Calculated properties

Crystal & System & observed & Theory & Computed bandgap [eV] \\
\hline
InTe-II & at 4 gigapascals & InTe (tetragonal TlSe-type, I4/mcm) at ambient pressure: band gap 0.4 eV (77 K, scanning tunnelling spectroscopy) & GGA-PBE & 0.00 \\